Computed values

Q: What does MACE-MPA-0 (machine-learned potential) give for AgNbS3 in No. 161?
A: The volume is 20.8 Å³ per atom.

Q: What does PET-OMat-S (machine-learned potential) give for KSc3VP4 in P-43m (-2.4% biaxial strain in the (001) plane)?
A: The volume is 27.0 Å³ per atom.

Task: estimate the LDA result for AuZnGa in No. 216.
Answer: volume 17.7 Å³ per atom

Q: What does r2SCAN give for LaFeO3 in R3m?
A: The volume is 12.0 Å³ per atom.
Measurements on LaFeO3 (Pnma) find a volume of 12.14 Å³/atom (275 K, diffraction).

Task: estimate the vdW-DF-cx result for Zn2Cd3Sn3O8 in P4mm.
Answer: volume 15.3 Å³ per atom

Q: What does rigid-ion Morse (force field) give for scandium aluminate in No. 155 (ε_biax = -0.75% in the (11-20) plane)?
A: The volume is 10.0 Å³ per atom.
Experiment gives unstrained ScAlO3 (Pnma) a volume of 9.30 Å³/atom (293 K, diffraction).

Task: estimate the r2SCAN result for CoWP in No. 62 (+1% [010] uniaxial strain).
Answer: volume 12.0 Å³ per atom

Q: What does RPBE give for Li2PdIn in No. 216?
A: The volume is 17.3 Å³ per atom.

Q: What does PBE+U give for HgVF4 in No. 109?
A: The volume is 16.1 Å³ per atom.

Q: What does LDA give for orthorhombic disodium chromate (remark: doubtful)?
A: The volume is 12.8 Å³ per atom.
In experiments on it, the volume is 13.84 Å³/atom (diffraction).

Q: What does PBE give for PdNiSi2 in No. 31?
A: The volume is 13.8 Å³ per atom.

Task: estimate the PBEsol result for yttrium niobate in No. 119 (ε_biax = +2.4% in the (100) plane).
Answer: volume 15.0 Å³ per atom
In the lab, unstrained YNbO4 (C2/c) shows a volume of 12.36 Å³/atom (diffraction).

Q: What does PBEsol give for rock-salt rubidium chloride?
A: The volume is 35.0 Å³ per atom.
When it is measured, the volume is 35.60 Å³/atom (diffraction).

Q: What does PET-OMat-S (machine-learned potential) give for BaPbZr2O6 in No. 25?
A: The volume is 15.1 Å³ per atom.

Task: estimate the LDA result for rock-salt PbSe in Fm-3m (-0.5% biaxial strain in the (111) plane).
Answer: volume 27.3 Å³ per atom
Measurements on unstrained PbSe (Fm-3m) find a volume of 28.71 Å³/atom (diffraction).

Q: What does PBEsol give for potassium hexachlorotantalate(IV) in No. 225?
A: The volume is 25.7 Å³ per atom.
As measured, K2TaCl6 (Fm-3m) has a volume of 27.72 Å³/atom (293 K, diffraction).